{"compound": "C₁₀H₁₀Cl₄N₂Pt", "space_group": "C2/m", "system": "pressurized to 6 GPa", "method": "rVV10", "calculated lowest direct bandgap [eV]": 0.949}
{"compound": "Au₂HgSiSeTe₃", "space_group": "P1", "method": "DFT-PBEsol", "calculated lowest direct bandgap [eV]": 0.287}
{"compound": "KAlSe₂", "space_group": "I-42d", "system": "pressurized to 4 GPa", "method": "WC", "calculated lowest direct bandgap [eV]": 2.675}
{"compound": "Ag₂ZnSnSTe₃", "space_group": "Cm", "system": "under biaxial strain of -1% in the (001) plane", "method": "hybrid DFT (HSE06)", "calculated lowest direct bandgap [eV]": 0.462}
{"compound": "C₆H₄BrNO₂", "space_group": "P-1", "system": "pressurized to 1.5 GPa", "method": "r²SCAN+D3(BJ)-ATM", "calculated lowest direct bandgap [eV]": 3.359}
{"compound": "KNbI5Cl", "space_group": "P1", "method": "GW (G0W0 from r²SCAN)", "calculated lowest direct bandgap [eV]": 1.743}
{"compound": "Sb2O3", "space_group": "P63mc", "lab value": "Sb2O3 (Pccn): band gap = 3.32 eV (powder, UV-Vis diffuse reflectance)", "method": "hybrid DFT (HSE06)", "calculated lowest direct bandgap [eV]": 1.671}
{"compound": "C₄H₉NO₂Se", "space_group": "P-1", "system": "uniaxially strained by -1% along [010]", "method": "rVV10", "calculated lowest direct bandgap [eV]": 3.707}
{"compound": "Ba2Bi2O5", "space_group": "P21/c", "system": "at 3 GPa", "method": "hybrid DFT (HSE06)", "calculated lowest direct bandgap [eV]": 2.946}
{"compound": "K₂PdF₃Cl", "space_group": "Amm2", "method": "hybrid DFT (HSE06)", "calculated lowest direct bandgap [eV]": 3.514, "median energy of optical transitions [eV]": 12.03}
{"compound": "MgCdZn₂Te₄", "space_group": "Amm2", "method": "EV93", "calculated lowest direct bandgap [eV]": 1.679}
{"compound": "WMo₂S₆", "system": "2D form, strained +4.5% along both in-plane axes", "method": "rev-vdW-DF2", "calculated lowest direct bandgap [eV]": 0.707}
{"compound": "C12H6Se6", "space_group": "C2/c", "method": "HSE06+D3(BJ)", "calculated lowest direct bandgap [eV]": 1.678}
{"compound": "C₆Al₂Cl₁₀N₂S₄", "space_group": "P-1", "system": "pressurized to 1.5 GPa", "method": "r²SCAN+D4", "calculated lowest direct bandgap [eV]": 0.936}
{"compound": "C₂H₈ClNOGe", "space_group": "P-1", "system": "pressurized to 4.5 GPa", "method": "HSE06+D3", "calculated lowest direct bandgap [eV]": 5.661}
{"compound": "Cd₃Zn₂Se₃Te₂", "space_group": "Cm", "system": "under uniaxial strain of -2.25% in the [100] direction, other dimensions fixed", "method": "GW (G0W0 from PBEsol)", "calculated lowest direct bandgap [eV]": 1.271}
{"compound": "C₁₄H₁₀N₄O₄", "space_group": "P-1", "system": "pressurized to 1.5 GPa", "method": "DSH", "calculated lowest direct bandgap [eV]": 6.378}
{"compound": "PbMgPF", "space_group": "P4/nmm", "system": "at the lattice parameters of BaMgPF", "method": "hybrid DFT (HSE06)", "calculated lowest direct bandgap [eV]": 1.593}
{"compound": "SbNS₂Cl₆", "space_group": "Immm", "system": "pressurized to 2 GPa", "method": "rev-vdW-DF2", "calculated lowest direct bandgap [eV]": 0.865}
{"compound": "SrNbNO₂", "space_group": "Ima2", "lab value": "SrNbNO2 (alloy, I4/mcm): band gap = 1.9 eV (optical absorption edge)", "method": "revM06", "calculated lowest direct bandgap [eV]": 4.608}
{"compound": "Hf₂Sn₃S₆Se₄", "space_group": "P3m1", "system": "pressurized to 3 GPa", "method": "DFT (LDA)", "calculated lowest direct bandgap [eV]": 1.038}
{"compound": "C6N4", "space_group": "P-43m", "method": "HSE06+D3", "calculated lowest direct bandgap [eV]": 5.259}
{"compound": "Sc2GaF9", "space_group": "P-3m1", "system": "-2.4% uniaxial strain along [0001]", "method": "hybrid DFT (HSE06)", "calculated lowest direct bandgap [eV]": 9.058, "E_strained − E_unstrained [meV atom⁻¹]": 1.994, "uniaxial stress (tension positive) [GPa]": -1.502}
{"compound": "In₂SeS", "space_group": "P-6m2", "system": "under biaxial strain of +2% in the (0001) plane", "method": "rev-vdW-DF2", "remark": "doubtful: the gap is so narrow that the bands may be crossed or inverted", "calculated lowest direct bandgap [eV]": 0.069}
{"compound": "orthorhombic tridymite (SiO2)", "space_group": "C2221", "system": "-2% uniaxial strain along [100]", "lab value": "unstrained SiO2 (P42/mnm): optical gap = 8.75 eV (single crystal, 290 K, optical absorption threshold)", "method": "DFT (r2SCAN)", "calculated lowest direct bandgap [eV]": 6.337}
{"compound": "Mo₃SSe₅", "space_group": "Cm", "system": "under biaxial strain of +1.5% in the (001) plane, other dimensions fixed", "method": "GFN1-xTB (tight binding)", "calculated lowest direct bandgap [eV]": 1.411}
{"compound": "SnAt₂", "space_group": "P6₃mc", "method": "RS-DDH", "calculated lowest direct bandgap [eV]": 1.558}
{"compound": "antifluorite lithium telluride", "space_group": "Fm-3m", "method": "GW (G0W0 from PBE)", "calculated lowest direct bandgap [eV]": 4.646}
{"compound": "Be₄Zn₂Se₅Te", "space_group": "P3m1", "system": "under biaxial strain of -0.5% in the (0001) plane", "method": "GW (G0W0 from HSE06)", "calculated lowest direct bandgap [eV]": 3.456}
{"compound": "rhombohedral BiAlO₃", "space_group": "R3c", "method": "PBEsol+D3(BJ)", "calculated lowest direct bandgap [eV]": 3.000}
{"compound": "BaSrO2", "space_group": "P-6m2", "system": "+1% uniaxial strain along [11-20]", "method": "AM05", "calculated lowest direct bandgap [eV]": 2.841}
{"compound": "Rb₂KAu₃Sb₂", "space_group": "R-3m", "method": "B1WC", "calculated lowest direct bandgap [eV]": 1.907}